tetragonal NbGa₃ in I4/mmm, #139 / DFT (PBEsol) / mean density of states in a window of roughly ±0.2 eV centred on EF 0.160 states/eV per atom / average Fermi velocity 3.503 10⁵ m/s / polarization-averaged intraband plasma energy 2.302 eV / in-plane Drude plasma frequency 2.217 eV / unscreened plasma frequency along c 2.464 eV / mean ρ0 × λ over crystal directions 45.57 10⁻¹⁶ Ω m²
anti-CdI2-type Ag₂F / DFT (r2SCAN) / product of resistivity and electron mean free path along the c direction 100.6 10⁻¹⁶ Ω m²
HgF2 in Fm-3m, at 6 GPa / DFT (PBE) / hole effective mass (harmonic mean over directions) 2.428 m0
rock-salt PbSe in Fm-3m / PET-OMAD-S (machine-learned potential) / polycrystalline shear modulus in the Voigt-Reuss-Hill approximation 21.63 GPa / E_VRH 56.38 GPa / c11 123.7 GPa / c12 9.79 GPa / c44 9.78 GPa / Poisson's ratio (Voigt–Reuss–Hill average) 0.303; vs experiment: shear modulus 25.4 GPa, Young's modulus 65.2 GPa (300 K, from measured sound speeds, ultrasonic pulse-echo), C11 117.8 GPa (cubic, single crystal, 298 K), C12 19.3 GPa (300 K), C44 15.9 GPa (rock salt, 298 K), Poisson's ratio 0.29 (300 K, ultrasonic pulse-echo)
Mo3Al in Pm-3m / vdW-DF2 / atomic volume 16.6 A^3/atom
trigonal ordered Ga₀.₅Al₀.₅As in P3m1, #156, +3.6% strain along [0001], no Poisson relaxation / DFT (PBEsol) / average nearest-neighbor distance ⟨dNN⟩ 2.480 Å / minimum distance from As to its nearest neighbors 2.476 Å / longest As bond length in the first coordination shell 2.535 Å
6H-SiC in P63mc / DFT (r2SCAN) / hole effective mass (harmonic mean over directions) 0.602 m0; vs experiment: hole mass 1 m_e (6H, p-type, Hall measurements)
trigonal GaAl₂P₂As in P3m1, #156, under biaxial strain of +3% in the (0001) plane / DFT (PBEsol) / atomic volume 22.1 A^3/atom
A15 Mo₃Si / DFT-LDA (remark: doubtful) / mean density of states in a window of roughly ±0.2 eV centred on EF 0.485 states/eV per atom
cubic KBr in Fm3̄m, #225, using the KI cell parameters / DFT (PBE) / calculated bandgap 3.93 eV; vs experiment: unstrained KBr (Fm-3m): band gap 7.4 eV
wurtzite GaN in P6₃mc, #186 / SevenNet-0 (machine-learned potential) / formation energy from the elements -0.51 eV per atom; vs experiment: formation enthalpy -160 kJ/mol (298 K, thermochemical tables)
MgZnO2 in I41/amd / DFT (r2SCAN) / a-axis lattice constant 4.227 Å / cell length c 8.516 Å / ρ_calc 5.312 g/cc / average nearest-neighbor distance ⟨dNN⟩ 2.096 Å
CaCu5-type SrCu₅ / DFT (PBEsol) / lowest Γ-point phonon frequency excluding acoustic modes (imaginary reported as negative) 83.52 cm-1
B3 ZnO, ε_[110] = +1.2%, uniaxial / DFT (r2SCAN) / hole effective mass (harmonic mean over directions) 0.502 m0 / strain energy 0.544 meV atom⁻¹ / tension-positive uniaxial stress 1.367 GPa; vs experiment: unstrained ZnO (wurtzite, P63mc): hole mass 0.59 m_e
tetragonal TiAgAl in I4mm, #107, using the TiCuAl cell parameters / DFT (r2SCAN) / mean density of states in a window of roughly ±0.2 eV centred on EF 0.515 states/eV per atom / average Fermi velocity 4.048 10⁵ m/s / polarization-averaged intraband plasma energy 4.292 eV / in-plane Drude plasma frequency 4.287 eV / unscreened plasma frequency along c 4.301 eV / mean ρ0 × λ over crystal directions 12.14 10⁻¹⁶ Ω m²
AlB2-type VB₂, at 5 gigapascals / DFT (PBEsol) / Debye temperature ΘD from the average sound velocity 1185 K; vs experiment: VB2 (P6/mmm) at ambient pressure: Debye temperature 693 K (calorimetric, low-temperature heat capacity)
half-Heusler LiZnAs in F-43m / PBEsol+D3 / atomic volume 16.5 A^3/atom
AlBP2 in R3m / DFT (PBEsol) / atomic volume 15.8 A^3/atom
AlB2-type ScB₂ / r²SCAN+D3(BJ) / atomic volume 9.9 A^3/atom; vs experiment: volume 10.08 Å³/atom (diffraction)
hexagonal BaAlGe in P6̄m2, #187 / PET-OMAD-S (machine-learned potential) / atomic volume 27.5 A^3/atom
CsCl-type YCu / LAK / atomic volume 22.0 A^3/atom
tetragonal TiPt₂Al in P4mm, #99 / PET-OMAD-S (machine-learned potential) / atomic volume 15.5 A^3/atom
LiBGeO4 in I-4 / PET-MAD-S 1.6 (machine-learned potential) / atomic volume 10.0 A^3/atom; vs experiment: volume 9.99 Å³/atom (diffraction)
trigonal Nb₂Mo in P3̄m1, #164 / DFT (PBEsol) / lowest Γ-point phonon frequency excluding acoustic modes (imaginary reported as negative) 175.7 cm-1 / phonon resistivity ρph perpendicular to c at T = 300 K 7.550 μΩ cm / 300 K lattice-scattering resistivity along c 7.826 μΩ cm / EPC constant λ 0.472 / electronic MFP λe (T = 300 K) 8.079 nm
monoclinic Ga₂AlP₂Sb in Cm, #8 / DFT (PBEsol) / ⟨d⟩ from the Sb site to its 4 NNs 2.613 Å
Ti2VCN2 in I4/mmm / DFT (PBEsol) / electron-phonon resistivity at 300 K 24.4 μΩ cm
cubic BAs in F4̄3m, #216 / PET-OMat-S+D3(BJ) (machine-learned potential) / lattice thermal conductivity at 300 K, averaged over x, y and z 1073 W/m·K / average κL at 300 K (isotopically pure) 1207 W/m·K; vs experiment: thermal conductivity 1320 W/(m K) (295 K)
orthorhombic Ta₂MoCN₂ in Amm2, #38 / PET-OMat-S (machine-learned potential) / B0 304 GPa
trigonal AgAu₃ in P3̄m1, #164 / DFT (r2SCAN) / calculated bandgap 0.00 eV
hexagonal BaAlSi in P6̄m2, #187 / DFT (PBEsol) / electron-phonon resistivity at 300 K 74.2 μΩ cm
tetragonal ordered Sc₀.₅In₀.₅N in P4/mmm, #123, at 3 gigapascals / DFT (PBEsol) / atomic volume 11.8 A^3/atom
SrCaCd4P4 in C2/m / DFT (PBEsol) / longitudinal wave speed cL in a polycrystal 4.647 km s⁻¹ / polycrystalline transverse sound velocity 2.683 km s⁻¹ / Debye temperature ΘD from the average sound velocity 314.2 K